Formula & Symmetry & System & Functional & Remark & CBM effective mass [m0] & experiment \\
\hline
KGaBr6 & P1 & -1% uniaxial strain along [001] & LDA & doubtful: the k-points may have missed a band edge, or a crossing of bands & 2.90 & - \\
Rb2Ag2HfO4 & C222 & - & r2SCAN & - & 0.44 & - \\
CdPb$_{4}$SeTe$_{4}$ & Imm2 & - & SG4 & doubtful & 0.21 & - \\
PbI2 & - & sheet, -0.5% biaxial strain in its plane & LDA & - & 0.23 & - \\
ZnHF & Pmn2$_{1}$ & - & TASK & - & 0.35 & - \\
GeSi$_{13}$ & Cm & - & r2SCAN & doubtful & 0.26 & - \\
LiSnNO & Pmmn & - & PBEsol & - & 0.24 & - \\
Cu$_{2}$SiSe$_{2}$S & Cmc2$_{1}$ & - & HSE06 & - & 0.20 & - \\
K2CdZnF6 & Fm-3m & - & HLE16 & - & 0.59 & - \\
C$_{8}$H$_{5}$ClN$_{4}$ & P$\bar{1}$ & - & rVV10 & doubtful & 1.77 & - \\
Sr$_{3}$Hf$_{2}$S$_{7}$ & I4/mmm & - & LAK & - & 0.29 & - \\
KBe$_{4}$As$_{3}$ & P4/mmm & - & r2SCAN & - & 0.40 & - \\
Xe & Fm$\bar{3}$m & at a pressure of 4.5 GPa & TM & - & 0.46 & - \\
CdSe & R-3m & - & TASK & - & 0.17 & CdSe (P63mc): electron mass = 0.13 m_e (mean value) \\
C$_{6}$H$_{10}$F$_{6}$N$_{2}$Si & P2/c & at a pressure of 2 GPa & HSE06+D3 & - & 1.93 & - \\
Na2MgH4 & I4/mmm & - & PBEsol+SOC & doubtful & 0.57 & - \\
Nb$_{2}$O$_{5}$ & Pmma & +2% (001) biaxial strain, out-of-plane dimension fixed & r2SCAN & - & 0.58 & Nb2O5 (α): electron mass = 4 m_e (oxygen-deficient, n-type, Seebeck effect) \\
gamma-TeO$_{2}$ & - & +2% [001] uniaxial strain & rVV10 & - & 0.61 & - \\
Nb3VO10 & Pm & - & rev-vdW-DF2 & - & 1.20 & - \\
C$_{22}$H$_{18}$N$_{4}$O$_{6}$S$_{2}$ & P2$_{1}$/c & +1.5% [100] uniaxial strain & rVV10 & doubtful & 5.53 & - \\
ZnS & P6$_{3}$mc & at a pressure of 10 GPa & PBEsol & - & 0.19 & ZnS (F-43m) at ambient pressure: electron mass = 0.2 m_e (infrared cyclotron resonance in pulsed fields) \\
LuTiNO2 & Imma & - & PBEsol & - & 0.45 & - \\
GaAlP2 & P3m1 & -2% biaxial strain in the (0001) plane & PBEsol & - & 0.27 & - \\
RbKSrCr2O8 & R3m & - & r2SCAN & - & 2.98 & - \\
BI$_{3}$ & P6$_{3}$/m & at a pressure of 4 GPa & TASK & - & 1.11 & - \\
Pb2MgZnS4 & Pm & - & PBEsol & - & 0.56 & - \\
anti-Ruddlesden–Popper Ca$_{4}$Bi$_{2}$O & - & shear strain of +3.6% between the [001] and [100] directions & PBEsol & - & 0.20 & - \\
Li$_{2}$Si$_{3}$O$_{7}$ & Pbcm & -1.6% [100] uniaxial strain & r2SCAN & - & 0.55 & - \\
C$_{6}$Br$_{6}$ & P2$_{1}$/c & - & rev-vdW-DF2 & - & 0.84 & - \\
KHF$_{2}$ & P6$_{3}$/mmc & constrained to the TlHF$_{2}$ lattice & r2SCAN & - & 0.66 & - \\
In$_{2}$S$_{3}$ & Cc & -4.5% [010] uniaxial strain & HSE06 & - & 0.24 & - \\
C7H4Br2Se & P21/m & - & HSE06+D3(BJ) & - & 1.29 & - \\